compound & symmetry & case & method & remark & result & experiment \\
\hline
TiCrIn5 & Cmmm & - & revTPSS & - & magnetic moment per atom 0.00 μB/atom & - \\
protactinium pentafluoride & Cmcm & - & r2SCAN+rVV10 & - & volume per atom 13.8 Å3/atom & - \\
AgAsF$_2$O$_2$ & Cmmm & (010)-oriented surface & r2SCAN meta-GGA & - & E$_{surf}$ 0.26 J/m^2 & - \\
Ti7CuAl4 & Pm & (011) surface & r2SCAN meta-GGA & - & E$_{surf}$ 1.99 J/m^2 & - \\
Cd$_7$Sb$_2$Te$_4$ & C2/c & - & r2SCAN+rVV10 & - & G 15 GPa; E 39 GPa & - \\
Pd3Pb3Bi4 & P4/m & - & r2SCAN meta-GGA & - & magnetic moment per atom 0.00 μB/atom & - \\
Co$_3$Ge$_3$MnTiW & Pmn2$_1$ & (010)-oriented surface & RPBE & - & adsorption energy of intact NH$_3$ (RPBE) -0.57 eV & - \\
AsCuF$_6$N$_2$ & Pnma & nonmagnetic calculation & r2SCAN+rVV10 & - & E$_f$ -1.68 eV/atom & - \\
K3ScAs2 & Ibam & - & r2SCAN meta-GGA & - & E$_f$ -0.89 eV/atom & - \\
BPt$_3$ & P222$_1$ & (111)-oriented surface & r2SCAN meta-GGA & - & E$_{surf}$ 1.65 J/m^2 & - \\
InLiMg$_2$O$_4$ & I4/mmm & H in an interstitial position & the study of a defect in DD-RSH-CAM (with r2SCAN+rVV10's lattice and size correction) & - & DD-RSH-CAM donor ionization energy of interstitial hydrogen (level below E$_C$) 0.44 eV; acceptor charge transition level (CTL) of the defect above E$_V$ in DD-RSH-CAM 5.43 eV; min(E$_T$ − E$_V$, E$_C$ − E$_T$) for the deepest defect level in DD-RSH-CAM 0.44 eV; DD-RSH-CAM formation energy of H_i⁺ at the VBM referenced to H$_2$ gas -2.32 eV & - \\
tin arsenide & C2/m & - & HSE06 hybrid DFT & - & calculated E$_g$ 0.52 eV & - \\
B2 MnV & - & - & r2SCAN meta-GGA & - & maximum atomic magnetic moment μ$_{max}$ 2.62 μ_B; magnetization 0.09 T; abs(P(E$_F$)) 6 % & - \\
Bi2Ge3Se6 & R-3m & - & r2SCAN+D4 & - & magnetic moment per atom 0.00 μB/atom & - \\
CsF$_{12}$Rb$_3$V$_4$ & P6$_3$/mmc & - & r2SCAN+U, with faces that a learned potential relaxed and DFT didn't & - & energy of formation of a 5 nm nanocrystal based on surface slabs optimised with an ML potential instead of DFT -2.951 eV/atom & - \\
N$_3$Re$_4$Ta & P-6m2 & - & r2SCAN meta-GGA & - & E$_f$ -0.36 eV/atom & - \\
DyO$_6$Tm$_3$ & Ibca & - & r2SCAN meta-GGA & - & bulk modulus K 163 GPa & - \\
GaPdY & Pnma & - & r2SCAN meta-GGA & - & magnetic moment per atom 0.00 μB/atom & - \\
Co$_2$PaSn & Fm-3m & - & r2SCAN meta-GGA & - & maximum atomic magnetic moment μ$_{max}$ 1.50 μ_B; magnetization 0.47 T; abs(P(E$_F$)) 9 %; magnetic energy difference ΔE = E$_{other}$ − E$_{FM}$ (lowest-energy other order) 159 meV per magnetic atom & - \\
molybdenum ditelluride & P-62c & - & r2SCAN meta-GGA & - & volume per atom 28.6 Å3/atom & MoTe2 (P63/mmc): volume 24.96 Å³/atom (diffraction) \\
Ta2Si2N5 & P63/mmc & - & r2SCAN meta-GGA & the magnetic order is undecided & magnetic moment per atom 0.07 μB/atom & - \\
Sr3Ga2Ge4O14 & P321 & - & DFT (PBEsol) & - & bulk modulus K 111 GPa & - \\
ZrAuZn & P63/mmc & - & r2SCAN meta-GGA & - & E$_f$ -0.53 eV/atom & - \\
Hf12C8As5 & P-6m2 & - & r2SCAN meta-GGA & - & bulk modulus K 190 GPa & - \\
BrC$_6$S$_2$Sc$_6$Ta$_3$ & P6$_3$/mmc & - & r2SCAN meta-GGA & - & theoretical density 6.88 g/cm3; energy above the lowest-energy combination of other phases 5 meV per atom; E$_{coh}$ 6.84 eV/atom; DOS at the Fermi level 0.25 per eV per atom & - \\
Ni4GeSi & Pnma & - & r2SCAN meta-GGA & - & magnetic moment per atom 0.00 μB/atom & - \\
CuZn2AlS4 & I-42m & Ni on Cu's site & r2SCAN, against HSE06's band edges & - & defect donor level below the conduction band edge 2.18 eV; acceptor CTL w.r.t. VBM 2.52 eV; depth ΔE of the deepest defect level from the closer of E$_c$ and E$_v$ 0.91 eV; acceptor-related photoluminescence band maximum ħω_max 1.92 eV; classical energy barrier to non-radiative capture at the defect 3.59 eV & - \\
BiPd$_5$ & P-3m1 & - & r2SCAN meta-GGA & - & bulk modulus K 156 GPa & - \\
MgSb$_8$ & R-3 & - & r2SCAN+rVV10 & - & volume per atom 28.6 Å3/atom & - \\
C$_2$NbY & Pnma & - & r2SCAN meta-GGA & - & volume per atom 14.0 Å3/atom & - \\
cadmium(II) chloride & P-3m1 & - & r2SCAN+rVV10, averaged at 300 K & - & average hole effective mass 2.33 m_0 & - \\
Cs$_{11}$Ge$_{16}$KMg$_2$ & P2$_1$ & - & HSE06 hybrid DFT & - & calculated smallest direct gap 2.14 eV; calculated band gap with SOC 2.05 eV & - \\